First-principles data

formula; space group; system; method; remark; result; experimental value
Bi2SbS3; P-3m1; under 2 GPa; LDA; doubtful; electronic density of states at the Fermi level N(EF) 0.497 states/eV per atom; -
Mo3Mn2FeB; Fd-3m; -; PBE; -; net spin moment 0.34 μB/atom; -
InGa2NAs2; P3m1; -; PET-OMat-S (machine-learned potential); -; "C44 25.22 GPa; VRH Poisson's ratio 0.385; theoretical Vickers hardness (Hv, empirical model) 2.365 GPa"; -
MgSc7; P-6m2; +2.4% biaxial strain in the (0001) plane, other dimensions held; PBE; -; DOS near EF (about ±0.2 eV) 1.927 states/eV per atom; -
ordered W0.5Mo0.5Se2; -; 2D sheet; BLYP; -; VBM depth below vacuum 4.96 eV; -
Sc3InAlN5; Cm; (100)-plane biaxial strain: +1.2%; r²SCAN; -; "directional harmonic mean hole mass ⟨1/mh*⟩⁻¹ 0.509 m_0; total energy per atom referenced to zero strain 4.177 meV atom⁻¹; mean in-plane stress σ∥ (positive = tensile) 5.236 GPa"; -
Be5Sc; P6/mmm; -; PBEsol; -; ρλ along the c-axis 11.48 10⁻¹⁶ Ω m²; -
Ge2Si; Imma; +0.75% shear strain between [001] and [100]; r²SCAN; -; computed Eg 0.61 eV; -
MgGaAlO4; Imma; -1.6% uniaxial strain along [100]; PBEsol; -; "maximum first-shell Al–neighbour separation r_max 1.931 Å; average transverse strain 0.439 %"; -
Heusler TiCo2Sn; -; -; PBE; -; "largest local magnetic moment (spin contribution) 1.053 μ_B; VRH Poisson's ratio 0.297; polycrystalline longitudinal sound velocity 5.672 km/s; vt (polycrystal) 3.049 km/s; ΘD (elastic) 419.4 K"; ordered moment 1.03 μB (for Co, Moment per Co)
CsSnBrI2 perovskite; P4/mmm; (001)-plane biaxial strain: +1.5%; r²SCAN; doubtful; total energy per atom referenced to zero strain 2.683 meV atom⁻¹; -
Ta3NbO10; Amm2; +1% uniaxial strain along [100]; PBEsol; doubtful; directional harmonic mean hole mass ⟨1/mh*⟩⁻¹ 9.251 m_0; -
A-type La2O3; -; (0001)-plane biaxial strain: +1%; SevenNet-0 (machine-learned potential); -; V/N 16.7 Å^3/atom; unstrained La2O3 (Ia-3): volume 18.62 Å³/atom (diffraction)
ordered MoS1.75Se0.25; Pm; -; PBE+D3(BJ); -; V/N 17.6 Å^3/atom; -
ScInO3; R3c; -; LDA; -; electron effective mass 0.40 m_0; -
sellaite (MgF2); -; -4.5% [100] uniaxial strain, lateral dimensions fixed; HSE06@PBE; -; computed min. direct gap 9.659 eV; unstrained MgF2 (P42/mnm): optical gap 11.8 eV (single crystal)